Calculated properties

## Li3NbS3Te (R3m), +2% biaxial strain in the (0001) plane
DSH results
theoretical band gap: 4.39 eV

## CuHf₄N₂Zn (P6̄m2), in the Hf₄AuZnN₂ lattice
DFT-HSE06 results
theoretical band gap: 0.00 eV

## Bi2OS2 (P4/nmm), +3% biaxial strain in the (110) plane, other dimensions held
rVV10 results
theoretical band gap: 0.95 eV
expt.: unstrained Bi2OS2 (tetragonal layered, CeOBiS2 type, P4/nmm): band gap 0.99 eV (powder, diffuse reflectance)

## SnGeO2 (Pc)
r2SCAN+rVV10 results
theoretical band gap: 2.01 eV

## Be₂MgSe₅Zn₂ (R3m), in the MgBe₂Zn₂S₅ lattice
PBEsol+D3(BJ) results
theoretical band gap: 1.79 eV

## MoSi₂Zr (Pmc2₁)
DFT-PBEsol results
theoretical band gap: 0.00 eV

## BaMgAg2V2O8 (P-3), +2.25% uniaxial strain along [1-100], other dimensions held
HSE12s results
theoretical band gap: 4.63 eV

## AgGaHg₂SSe₃ (Cm)
M06-2X results
theoretical band gap: 3.29 eV

## Mg₂SSe (P4̄m2)
DFT (LDA) results
theoretical band gap: 2.74 eV

## Mg₄Se₃Te (Cm), uniaxial [010] strain of +1%
r2SCANh+SOC results
theoretical band gap: 3.07 eV

## Cs₃LiRb₂Sb₂ (R3̄m)
HISS results
theoretical band gap: 1.59 eV

## Rb4HFBr2 (P2/m)
DFT-HSE06 results
theoretical band gap: 4.80 eV

## BrIIn₂ (C2/m)
DFT-PBEsol results
theoretical band gap: 0.00 eV

## Be₅Ti (P6/mmm)
DFT-r2SCAN results
theoretical band gap: 0.00 eV

## As₃Cu₂PY₂Zn₂ (Cm), -2% isotropic strain within the (001) plane
DFT-PBEsol results
theoretical band gap: 0.00 eV

## VMoSSe3 (P3m1), on the lattice of NbMoSSe3
HSE06+D3(BJ) results
remark: doubtful
theoretical band gap: 0.29 eV

## Ni2Cu3 (C2/m)
SG4 results
theoretical band gap: 0.00 eV

## C2ClNO (P-1)
vdW-DF-cx results
theoretical band gap: 2.90 eV

## AgI₆NaSn₂ (R3)
WC results
theoretical band gap: 1.60 eV

## In3AlN2Sb2 (Pm)
HSE12s results
theoretical band gap: 0.00 eV

## Cs2MgH4 (I4/mmm), +1.6% uniaxial strain along [100]
DFT-HSE06 results
theoretical band gap: 3.93 eV

## Br₄CrRb₂ (I4/mmm)
HISS results
remark: doubtful
theoretical band gap: 1.96 eV

## GaNbO4 (F-43m), -0.75% uniaxial strain along [110]
r2SCANh results
theoretical band gap: 6.42 eV

## SrCdBiF (P4/nmm), +2% uniaxial strain along [110], other dimensions held
PBEsol+D3(BJ) results
remark: doubtful: the gap is so narrow that the bands may be crossed or inverted
theoretical band gap: 0.14 eV

## BrI₂Lu (P2₁/m), +0.75% isotropic strain within the (010) plane
HSE06+D3(BJ) results
theoretical band gap: 3.32 eV

## Cr₃MoNb₂ (R3̄m), -1% isotropic strain within the (0001) plane
DFT-HSE06 results
theoretical band gap: 0.00 eV

## MgPtTiZn (F4̄3m)
PBEsol+DMFT results
theoretical band gap: 0.00 eV

## CoNbSi (F4̄3m)
EV93 results
theoretical band gap: 0.89 eV

## Na₂O₄SiSr (I4̄2m)
LDA (VWN) results
theoretical band gap: 3.72 eV

## AgAu₃Cu₂ (P4/mmm), in the Pd₃AgCu₂ lattice
DFT (LDA) results
theoretical band gap: 0.00 eV

## Hf3Sn (Pm-3n)
DFT-HSE06 results
theoretical band gap: 0.00 eV

## AsB₆P₂Sb₃ (P3m1)
DFT (LDA) results
theoretical band gap: 0.00 eV